Calculated properties

Ga₂Al₂N₃P in P3m1, no. 156 (+0.8% biaxial strain in the (0001) plane) was studied in hybrid DFT (HSE06), where its volume equals 13 A^3/atom.
Within PET-MAD-S 1.6 (machine-learned potential), the scandium gallium nitride ScGaN₂ in Cm, no. 8 (remark: without LO-TO splitting) is found to have a highest-frequency Γ mode without LO–TO splitting of 705 cm⁻¹.
the zinc hafnium oxide ZnHfO₃ in R3c, no. 161 (+1.5% uniaxial strain along [1-100], other dimensions held) was studied in DFT (PBEsol), where its lowest optical phonon frequency at Γ (imaginary shown as negative) equals 67.84 cm⁻¹, its average high-frequency dielectric constant equals 4.853 and its long-wavelength refractive index n∞ averaged over polarisation directions equals 2.203.
the barium cobalt oxide Ba₃CoO₆ in C2/m, no. 12 was studied in optPBE-vdW, where its volume equals 16 A^3/atom.
Within rev-vdW-DF2, La₂YF₃Br₆ in C2/m, no. 12 is found to have a formation energy from the elements of -2.9 eV atom⁻¹.
Ca₂SnSe₂S in Imm2, no. 44 (+0.75% biaxial strain in the (001) plane) was studied in DFT (PBEsol), where its volume equals 25 A^3/atom.
Experimentally, unstrained CdSe (hexagonal, P63mc) has a band gap of 1.75 eV. wurtzite cadmium selenide in P6₃mc, no. 186 (-0.75% uniaxial strain along [11-20]) was studied in TPSSh, where its calculated energy band gap equals 1.4 eV.
Within DFT (PBEsol), Be₂ZnSe₂Te in I-4m2, no. 119 is found to have a formation energy from the elements of -0.6 eV atom⁻¹.
Within DFT (PBEsol), Fr₂KAsH₂F₄ in I4/mmm, no. 139 is found to have a calculated energy band gap of 2.1 eV.
Within DFT (PBEsol), intermetallic ScCuNiSn in F-43m, no. 216 is found to have a single-crystal elastic constant C44 of 77.75 GPa, a Drude plasma energy ħω_p averaged over directions of 3.882 eV, an orientation-averaged ρλ product of 15.57 10⁻¹⁶ Ω m², a Poisson's ratio (Hill) of 0.332, a polycrystalline longitudinal sound velocity of 4.997 km s⁻¹ and an aggregate shear-wave velocity VS of 2.506 km s⁻¹.
Within hybrid DFT (HSE06), intermetallic ScNb₂Ru₃ in P4/mmm, no. 123 (on the lattice of YNb2Ru3) is found to have a calculated energy band gap of 0.0 eV.
Within TM, Ga₅P₃AsSb in R3m, no. 160 (remark: doubtful: the gap is so narrow that the bands may be crossed or inverted) is found to have a calculated energy band gap of 0.1 eV.
Within Stillinger-Weber (force field), Zn6SSe5 in P3m1 is found to have a volume of 22 A^3/atom.
Zn₄OTe₃ in P-43m, no. 215 was studied in AM05, where its volume equals 23 A^3/atom.
Within rMS-RPBEl, La₂SbAs in R-3m, no. 166 is found to have a volume of 32 A^3/atom.
Within hybrid DFT (HSE06), the sodium yttrium tungsten oxide NaYW₂O₈ in I-4, no. 82 (remark: without LO-TO splitting) is found to have a highest-frequency Γ mode without LO–TO splitting of 947 cm⁻¹.
Within SevenNet-0 (machine-learned potential), La₂Pd₂PAsO₂ in P4mm, no. 99 (remark: doubtful: it relaxed to a cell whose proportions differ from the given one's by over 8%) is found to have a volume of 19 A^3/atom.
Within DFT-LDA, intermetallic Ti₆PdPb in Pm-3, no. 200 (remark: doubtful: the average over energy may be far from the value at the Fermi level itself, and can even change the other way) is found to have a density of electronic states g(E) within roughly 0.2 eV on either side of the Fermi level of 1.032 states/eV per atom.
Within DFT (PBEsol), the titanium aluminum carbide Ti₃AlC in Pm-3m, no. 221 (+0.75% uniaxial strain along [110]) is found to have a lowest optical phonon frequency at Γ (imaginary shown as negative) of 224.5 cm⁻¹.
intermetallic HfTiZnIn in P4mm, no. 99 (-1.2% biaxial strain in the (001) plane) was studied in DFT (PBEsol), where its lowest optical phonon frequency at Γ (imaginary shown as negative) equals 91.94 cm⁻¹.
Within hybrid DFT (HSE06), the zinc mercury tungsten oxide ZnHgWO₄ in Cc, no. 9 is found to have a formation energy from the elements of -1.6 eV atom⁻¹.
intermetallic TaW₄Ru in P-3m1, no. 164 was studied in MACE-MPA-0 (machine-learned potential), where its formation energy from the elements equals 0.0 eV atom⁻¹.
intermetallic HfPt₅ in Cmmm, no. 65 was studied in hybrid DFT (HSE06), where its formation energy from the elements equals -0.9 eV atom⁻¹.
the tantalum niobium silicide TaNbSi in Fmmm, no. 69 was studied in HISS+SOC, where its density of electronic states g(E) within roughly 0.2 eV on either side of the Fermi level equals 0.295 states/eV per atom.
Within DFT (r2SCAN), intermetallic NbRuBi in F-43m, no. 216 is found to have a hole effective mass mh* harmonically averaged over directions of 0.639 m0.
Within DFT (r2SCAN), SrBePH in P3m1 is found to have a calculated lowest direct bandgap of 2.688 eV.
When LaCuOSe (P4/nmm) is measured, the volume is 18.19 Å³/atom (diffraction). Within MS0, LaCuOSe (lanthanum copper oxyselenide) in P4/nmm, no. 129 is found to have a volume of 18 A^3/atom.
KAg2SbSe4 in I-42m (-1% biaxial strain in the (100) plane) was studied in DFT (r2SCAN), where its elastic strain energy equals -4.534 meV/atom and its ⟨σ∥⟩ (tension positive) equals 0.360 GPa.
Within MACE-MPA-0 (machine-learned potential), the lithium barium niobium oxide LiBa₂NbO₆ in Fm-3m, no. 225 is found to have a polycrystalline longitudinal sound velocity of 4.608 km s⁻¹, an aggregate shear-wave velocity VS of 2.272 km s⁻¹ and a Debye temperature from elastic wave velocities of 312.6 K.
Within DFT (r2SCAN), MgCd2Hg2Se5 in I-4m2 (remark: without LO-TO splitting) is found to have a highest-frequency Γ mode without LO–TO splitting of 294 cm⁻¹.
Within hybrid DFT (HSE06), Ba₂AlNbO₆ (barium aluminum niobate) in Fm-3m, no. 225 (+1.2% uniaxial strain along [111]) is found to have a calculated lowest direct bandgap of 4.449 eV.
Sr₂Pb₄Sb₃As in Cm, no. 8 was studied in DFT (PBEsol), where its maximum zone-centre vibrational frequency of the computational cell equals 151.9 cm⁻¹.